Q: What does DFT (PBE) give for cubic double perovskite Ba2YNbO6 (+1.5% uniaxial strain along [111])?
A: The calculated band gap is 3.0 eV.
In experiments on unstrained Ba2YNbO6 (Fm-3m), the band gap is 3.8 eV (powder, diffuse reflectance).

Q: What does DFT (r2SCAN) give for NbWTi2O8 (Imm2, orthorhombic)?
A: The calculated band gap is 0.0 eV.

Task: estimate the DFT (PBE) result for LaScTa2O8 (P2, monoclinic).
Answer: calculated smallest direct gap 4.035 eV

Q: What does DFT (r2SCAN) give for Sc4In3N7 (C2/m) (+2% uniaxial strain along [010]) (remark: doubtful)?
A: The hole mass (harmonic mean over directions) is 0.544 m_e.

Q: What does PET-OMat-S (machine-learned potential) give for PbSnSeTe (P4/mmm, tetragonal) (at 3 GPa)?
A: The volume is 30 Å³ per atom.

Task: estimate the DFT (r2SCAN) result for Ge.
Answer: shear modulus (Hill average) 55.18 GPa, Young's modulus (Hill average) 132.3 GPa, elastic constant C11 127.9 GPa, elastic constant C12 45.93 GPa and elastic constant C44 67.35 GPa
Experimentally, it has a shear modulus of 54.8 GPa, a Young's modulus of 132 GPa, a C11 of 128.5 GPa (single crystal, 298 K, adiabatic), a C12 of 48.3 GPa (single crystal, 298 K) and a C44 of 67.1 GPa (single crystal, 298 K).

Task: estimate the DFT (LDA) result for Co2HfGa2 (I4/mmm, tetragonal) (+2% uniaxial strain along [001]).
Answer: density of states within about 0.2 eV of the Fermi level 0.634 states/eV per atom

Q: What does DFT (PBE) give for ZrO2 (P4_2/nmc, tetragonal)?
A: The volume is 12 Å³ per atom.
In the lab, it shows a volume of 11.16 Å³/atom (diffraction).

Q: What does DFT (LDA) give for MgPbGe2N4 (Cm, monoclinic) (remark: doubtful: it includes the strain energy of another functional's geometry)?
A: The formation energy is -0.3 eV per atom.

Task: estimate the DFT (PBE) result for Fe3Co2Al8 (I-43m, cubic).
Answer: formation energy -0.3 eV per atom

Q: What does DFT (PBE) give for hcp Pd (P6_3/mmc, hexagonal)?
A: The volume is 15 Å³ per atom.
In experiments on Pd (Fm-3m), the volume is 14.75 Å³/atom (diffraction).

Q: What does LAK give for InAl5P6 (Cm, monoclinic)?
A: The hole mass (harmonic mean over directions) is 0.400 m_e.

Task: estimate the DFT (PBE) result for NiCu2Ag (P4/mmm, tetragonal) (on the lattice of NiCu2Zn).
Answer: resistivity times mean free path, ρλ (in the basal plane) 8.062 10⁻¹⁶ Ω m² and resistivity times mean free path, ρλ (along c) 8.106 10⁻¹⁶ Ω m²

Q: What does r2SCAN+rVV10 give for CoNi3O4 (Cmmm, orthorhombic) (+1% uniaxial strain along [001]) (remark: doubtful: the run may have ended in a false, metastable or unconverged electronic or spin state)?
A: The calculated band gap is 0.0 eV.

Q: What does DFT (LDA) give for Pt3Se4Te2 (C2/m, monoclinic) (at 0.5 GPa)?
A: The calculated band gap is 0.0 eV.

Task: estimate the DFT (LDA) result for alpha-cristobalite GeO2 (P4_12_12, tetragonal).
Answer: volume 14 Å³ per atom
In the lab, GeO2 (P42/mnm) shows a volume of 9.26 Å³/atom (diffraction).

Q: What does EAM (force field) give for PdAuAg2 (Pmm2) (-2% biaxial strain in the (001) plane)?
A: The volume is 16 Å³ per atom.

Q: What does DFT (PBEsol) give for a nanosheet of HgCdCl4?
A: The mean distance to the nearest neighbour is 2.640 Å, the height between the outermost atoms is 2.898 Å, the lattice constant a is 3.855 Å, the lattice constant b is 6.689 Å and the mean distance from the Hg site to its 6 nearest neighbours is 2.675 Å.

Task: estimate the DFT (r2SCAN) result for Ag (Im-3m).
Answer: volume 17 Å³ per atom
Measurements on Ag (Fm-3m) find a volume of 17.06 Å³/atom (diffraction).

Task: estimate the DFT (PBE) result for W2AlN (P6_3/mmc, hexagonal) (remark: without LO-TO splitting).
Answer: highest zone-center phonon frequency 584 cm⁻¹

Task: estimate the DFT (PBE) result for layered LiNiO2 (R-3m, rhombohedral) (-0.75% biaxial strain in the (0001) plane).
Answer: volume 9 Å³ per atom

Task: estimate the GFN1-xTB (tight binding) result for Ge5Si3 (P3m1, trigonal) (-3.6% uniaxial strain along [0001], other dimensions held).
Answer: lowest optical phonon at the zone centre (negative if imaginary) 40.83 cm⁻¹

Q: What does MACE-MPA-0 (machine-learned potential) give for SrCaNb2O6 (P4/mmm)?
A: The volume is 13 Å³ per atom.

Task: estimate the SevenNet-0+D3(BJ) (machine-learned potential) result for InCu7O4 (P2/m, monoclinic) (remark: doubtful: it relaxed to a cell whose proportions differ from the given one's by over 8%).
Answer: shear modulus (Hill average) 19.49 GPa and Young's modulus (Hill average) 55.54 GPa

Task: estimate the DFT (r2SCAN) result for Hf3V2N5 (Immm, orthorhombic).
Answer: density of states within about 0.2 eV of the Fermi level 0.337 states/eV per atom

Q: What does WC give for L12 ZrAl3 (Pm-3m, cubic)?
A: The volume is 17 Å³ per atom.
Experiment gives ZrAl3 (I4/mmm) a volume of 17.34 Å³/atom (diffraction).

Task: estimate the WC result for FeSb (P6_3/mmc, hexagonal) (spins ferromagnetic).
Answer: density of states within about 0.4 eV of the Fermi level 0.896 states/eV per atom, spin polarisation near the Fermi level -35.29 % and largest spin moment on one atom 1.232 μB

Task: estimate the MACE-MPA-0 (machine-learned potential) result for L12 TaRh3 (Pm-3m).
Answer: lowest optical phonon at the zone centre (negative if imaginary) 114.1 cm⁻¹

Task: estimate the PBE+D3 result for In2Al5P2As5 (R3m, rhombohedral).
Answer: hole mass (harmonic mean over directions) 0.215 m_e

Q: What does DFT (PBEsol) give for Mn2Ni4ZnGe (C2/m, monoclinic)?
A: The calculated band gap is 0.0 eV.

Q: What does DFT (PBEsol) give for ScGaAl2N4 (Cm) (at 7.5 GPa)?
A: The volume is 11 Å³ per atom.

Q: What does DFT (PBE) give for δ-HAlO2 (Pmn2_1, orthorhombic) (at 2.5 GPa)?
A: The lowest optical phonon at the zone centre (negative if imaginary) is 275.8 cm⁻¹, the mean electronic relative permittivity is 3.191 and the long-wavelength refractive index (mean over directions) is 1.786.
Experiment gives HAlO2 (boehmite, Cmcm) at ambient pressure a refractive index of 1.65 (at 589 nm, single listed value).